Computed values

Task: estimate the LDA result for CaMnCl₆ in C2, monoclinic.
Answer: magnetic moment per atom 0.38 μ_B/atom

Q: What does PBEsol give for Ag₂AlBTe₂Se₂ in C2, monoclinic?
A: The E_form is -0.16 eV per atom.

Q: What does mBEEF give for zinc pyroarsenate in C2/m, monoclinic (at 15 GPa)?
A: The volume per atom is 10.9 Å³/atom.
In experiments on Zn2As2O7 (C2/c) at ambient pressure, the volume is 12.13 Å³/atom (240 K, diffraction).

Q: What does PET-MAD-S 1.6 (machine-learned potential) give for AgRhPdZn in F-43m, cubic?
A: The wavenumber of the lowest-lying optical phonon at the Brillouin zone centre (negative if imaginary) is 142.6 cm⁻¹.

Q: What does PBEsol give for AgSbSe in C2/m, monoclinic?
A: The Debye temperature from elastic constants is 167.6 K.

Task: estimate the LDA result for PdAuIn₄ in P4/mmm, tetragonal.
Answer: calculated VBM–CBM gap 0.00 eV

Task: estimate the r2SCAN result for ordered Zn₀.₅Hg₀.₅S in Pmn2₁, orthorhombic.
Answer: calculated VBM–CBM gap 0.92 eV

Q: What does LDA give for Ga₃Al₄As₇ in I-4m2, tetragonal (remark: doubtful: it includes the strain energy of another functional's geometry)?
A: The E_form is -0.40 eV per atom.

Q: What does PET-OMat-S (machine-learned potential) give for BaNiCuSi in P-6m2, hexagonal?
A: The wavenumber of the lowest-lying optical phonon at the Brillouin zone centre (negative if imaginary) is 29.00 cm⁻¹.

Q: What does PBEsol give for InCuHgSiS₄ in I-4, tetragonal (remark: without LO-TO splitting)?
A: The highest Γ-point phonon frequency is 495 cm⁻¹.

Task: estimate the PBEsol result for LaAuGa₃ in I4mm, tetragonal.
Answer: volume per atom 20.1 Å³/atom

Q: What does HSE06 give for W₂GaP in P4mm, tetragonal?
A: The E_form is -0.08 eV per atom.

Q: What does rigid-ion Morse (force field) give for lithium niobate-type magnesium titanate (-1% uniaxial strain along [11-20])?
A: The volume per atom is 10.2 Å³/atom.
Experiment gives unstrained MgTiO3 (R-3) a volume of 10.26 Å³/atom (diffraction).

Q: What does r2SCAN give for La₂PtS in R-3m, rhombohedral (on the lattice of La2PtSe)?
A: The calculated VBM–CBM gap is 0.00 eV.

Task: estimate the r2SCAN result for SrCa₂As₂ in P-3m1, trigonal.
Answer: calculated density 3.435 g/cm^3, average nearest-neighbor distance ⟨dNN⟩ 2.994 angstrom, cell length a 4.817 angstrom, cell length c 7.640 angstrom and mean distance d_avg of the 7 nearest atoms from the As site 3.119 angstrom

Q: What does r2SCAN+D3(BJ) give for orthorhombic silicon diselenide (remark: doubtful: two programs disagree under rev-vdW-DF2)?
A: The lattice constant b is 9.660 angstrom.
Experimentally, it has a = 5.76, b = 6.03, c = 9.76 Å (diffraction, on the paper's own axes).